Computed values

formula & space group & system & theory & result & measured \\
\hline
SrRuZnH$_{6}$ & R3m & keeping the SrRuCdH$_{6}$ lattice & hybrid DFT (HSE06) & theoretical energy band gap 3.61 eV & - \\
CaC$_{2}$N$_{2}$S$_{2}$ & C2/c & - & DFT (PBEsol) & V/N 16.7 Å³/atom & volume = 17.37 Å³/atom (diffraction) \\
Sc$_{2}$AlN$_{3}$ & I4/mmm & +2% (001) biaxial strain & MACE-MPA-0 (machine-learned potential) & ΔE vs. the undeformed cell 8.302 meV atom⁻¹; average of the two in-plane principal stresses (tension taken as positive) 5.931 GPa & - \\
VW & P-3m1 & superlattice with 3/3 periodicity & DFT (PBEsol) & V/N 14.3 Å³/atom & - \\